crystal, space group, case, theory, remark, result, measured
rhombohedral NbKO3, -, -, PW91, -, lowest optical phonon frequency at Γ (imaginary shown as negative) 178.9 cm-1, -
Sc2InAlO6, R3, at 6 GPa, AM05, -, calculated minimum direct band gap 4.132 eV, -
MgSnO3, R32, -, DFT-PBE, doubtful: it includes the strain energy of another functional's geometry, formation energy from the elements -2.00 eV/atom, -
monoclinic TiZrHf2O8, P2, "under uniaxial strain of +1.6% in the [001] direction, other dimensions fixed", DFT-PBEsol, doubtful, directionally averaged hole effective mass (harmonic mean) 3.066 mₑ, -
tetragonal SnCdZnO3, P4mm, -, rev-vdW-DF2, -, formation energy from the elements -1.09 eV/atom, -
HfCrN2, P-3m1, -, AM05, -, calculated band-gap energy 0.00 eV, -
orthorhombic Mo3WN4, Fmm2, -, rev-vdW-DF2, -, average DOS within approximately ±0.4 eV of the Fermi level 0.447 states/eV per atom, -
rhombohedral FeGaO3, R32, +2.4% (11-20) biaxial strain, optB88-vdW, not the ground state, net spin moment 1.00 μB/atom, "unstrained FeGaO3 (orthorhombic Pc2_1n, Pna21): saturation moment per atom 0.09 μB (ceramic, 5 K, vibrating sample magnetometry)"
rhombohedral SnZnO3, R32, relaxed from the R32 structure, revPBE, -, directionally averaged hole effective mass (harmonic mean) 1.708 mₑ, -
rhombohedral K4PI, R-3m, -, DFT (r2SCAN), -, calculated band-gap energy 0.25 eV, -
Cu2BiSb, P-6m2, -3% biaxial strain in the (0001) plane, DFT-PBE, -, calculated band-gap energy 0.00 eV, -
GeSb2S4, -, "2D slab, at the lattice parameters of GeSb2Se4", DFT (LDA), doubtful, average DOS within approximately ±0.2 eV of the Fermi level 0.149 states/eV per atom, -